{"formula": "AuAlMn2O6", "sg": "#25", "case": "5 GPa", "xc": "PBEsol", "atomic volume [Å³/atom]": 10.4}
{"formula": "TaNbRu2", "sg": "#123", "case": "(100)-plane biaxial strain: +1.5%", "xc": "PET-OMat-S (machine-learned potential)", "atomic volume [Å³/atom]": 16.4}
{"formula": "Sr2TiRuO6", "sg": "#87", "case": "(100)-plane biaxial strain: +0.5%", "xc": "PBE", "atomic volume [Å³/atom]": 12.3}
{"formula": "Cd4Ga2O7", "sg": "#194", "xc": "PBEsol", "atomic volume [Å³/atom]": 13.6}
{"formula": "rock-salt HfN", "sg": "Fm-3m", "case": "at 5 GPa", "measured": "HfN (Fm-3m) at ambient pressure: volume = 11.53 Å³/atom (diffraction)", "xc": "PBE", "atomic volume [Å³/atom]": 11.5}
{"formula": "quartz (SiO2)", "sg": "#152", "measured": "volume = 12.54 Å³/atom (diffraction)", "xc": "BKS (force field)", "atomic volume [Å³/atom]": 12.7}
{"formula": "Sn4Ge4SeTe7", "sg": "#8", "case": "(100)-plane biaxial strain: -0.75%", "xc": "PET-MAD-S 1.6 (machine-learned potential)", "atomic volume [Å³/atom]": 30.4}
{"formula": "wurtzite CdTe", "sg": "P63mc", "measured": "CdTe (F-43m): volume = 34.01 Å³/atom (diffraction)", "xc": "optB88-vdW", "atomic volume [Å³/atom]": 36.6}
{"formula": "TaZn3", "sg": "#221", "xc": "PBEsol", "atomic volume [Å³/atom]": 14.5}
{"formula": "ScInAlN3", "sg": "P3m1", "case": "P3m1 order with 25% unlike pairs", "xc": "r2SCAN", "atomic volume [Å³/atom]": 10.8}
{"formula": "Sr2PbTiO6", "sg": "#38", "xc": "PBE", "remark": "doubtful", "atomic volume [Å³/atom]": 14.4}
{"formula": "VMn", "sg": "#221", "measured": "volume = 12.19 Å³/atom (diffraction)", "xc": "PBE", "atomic volume [Å³/atom]": 11.8}
{"formula": "NbCrAl", "sg": "#38", "xc": "PBE", "atomic volume [Å³/atom]": 14.9}
{"formula": "alpha-GaN", "case": "(0001)-plane biaxial strain: +1%", "measured": "unstrained GaN (P63mc): volume = 11.52 Å³/atom (diffraction)", "xc": "GFN1-xTB (tight binding)", "atomic volume [Å³/atom]": 13.2}
{"formula": "A15 Nb3Ge", "sg": "#223", "measured": "volume = 17.25 Å³/atom (diffraction)", "xc": "MACE-MPA-0 (machine-learned potential)", "atomic volume [Å³/atom]": 17.1}
{"formula": "rutile GeO2", "measured": "volume = 9.21 Å³/atom (diffraction)", "xc": "PBE+D3", "atomic volume [Å³/atom]": 9.7}
{"formula": "SiGe", "sg": "P63/mmc", "xc": "PW91", "atomic volume [Å³/atom]": 18.6}
{"formula": "TiNbI6", "sg": "#225", "case": "1 GPa", "xc": "MACE-MPA-0 (machine-learned potential)", "atomic volume [Å³/atom]": 42.0}
{"formula": "InGaP2", "sg": "#156", "case": "(10-10)-plane biaxial strain: -2.25%", "xc": "GFN1-xTB (tight binding)", "atomic volume [Å³/atom]": 23.5}
{"formula": "LiVF4", "sg": "#109", "xc": "PBEsol", "atomic volume [Å³/atom]": 10.7}
{"formula": "Sn3S2Se4", "sg": "#12", "xc": "r2SCAN+D3(BJ)-ATM", "atomic volume [Å³/atom]": 25.5}
{"formula": "Ge2N2O", "sg": "#44", "case": "[010] axis strained uniaxially by -1.5%", "measured": "unstrained Ge2N2O (Cmc21): volume = 13.68 Å³/atom (diffraction)", "xc": "PBE", "atomic volume [Å³/atom]": 14.1}
{"formula": "TlMnO2F2", "sg": "C2/c", "xc": "PBE+U", "atomic volume [Å³/atom]": 15.2}
{"formula": "trigonal Se", "sg": "#154", "case": "1.5 GPa", "measured": "Se (P3121) at ambient pressure: volume = 26.10 Å³/atom (diffraction)", "xc": "LDA", "atomic volume [Å³/atom]": 22.8}
{"formula": "NaCl-type ScS", "measured": "volume = 17.23 Å³/atom (diffraction)", "xc": "r2SCAN", "atomic volume [Å³/atom]": 17.8}
{"formula": "1T-SnSe2", "sg": "P-3m1", "measured": "volume = 25.74 Å³/atom (diffraction)", "xc": "LDA", "atomic volume [Å³/atom]": 24.5}
{"formula": "hexagonal-diamond Ge", "sg": "P63/mmc", "measured": "Ge (Fd-3m): volume = 22.63 Å³/atom (298 K, diffraction)", "xc": "r2SCAN", "atomic volume [Å³/atom]": 22.9}
{"formula": "SnHfSiO6", "sg": "P2", "xc": "SevenNet-l3i5 (machine-learned potential)", "atomic volume [Å³/atom]": 20.5}
{"formula": "CsCu2Br3", "sg": "Cmcm", "case": "at 3 GPa", "measured": "CsCu2Br3 (Cmcm) at ambient pressure: volume = 29.52 Å³/atom (diffraction)", "xc": "PET-OMAD-S (machine-learned potential)", "atomic volume [Å³/atom]": 24.5}
{"formula": "InHgO", "sg": "#67", "case": "9 GPa", "xc": "SCAN", "atomic volume [Å³/atom]": 17.8}
{"formula": "L12 Fe3Pt", "case": "12 GPa", "measured": "Fe3Pt (Pm-3m) at ambient pressure: volume = 14.49 Å³/atom (diffraction)", "xc": "PBE", "atomic volume [Å³/atom]": 12.3}
{"formula": "Cd2HgS2Se", "sg": "#156", "case": "(0001)-plane biaxial strain: -0.8%", "xc": "r2SCAN", "atomic volume [Å³/atom]": 26.6}